First-principles data

When cubic Si4C3Ge [P-43m] is calculated with PBEsol+D3(BJ), the volume per atom is 12.4 Å³ per atom.
We ran r2SCAN+D3(BJ) on triclinic Hf2Cl4IBr3 [P1] and found that its volume per atom is 31.7 Å³ per atom.
We ran GGA-PBEsol on tetragonal Al2AsBi [I-42d] and found that its volume per atom is 27.0 Å³ per atom.
We ran HSEsol on tetragonal Al2In2AsSb3 [P-4m2] and found that its volume per atom is 29.7 Å³ per atom.
We ran HSE06 hybrid DFT on rhombohedral radium lead selenide (RaPbSe2) [R-3m] and found that its volume per atom is 34.4 Å³ per atom.
When trigonal Ni-Ga-Sn compound Ni2Ga2Sn [P-3m1] is calculated with DFT-LDA, the volume per atom is 14.7 Å³ per atom.
As measured, YAlGe (Cmcm) has a volume of 20.31 Å³/atom (diffraction). When YAlGe [P21/m] is calculated with HSE06 hybrid DFT, the volume per atom is 20.3 Å³ per atom.
We ran r2SCAN meta-GGA on rhombohedral Zn3Cd4S6Se [R3m] (+0.5% (0001) biaxial strain) and found that its volume per atom is 23.4 Å³ per atom.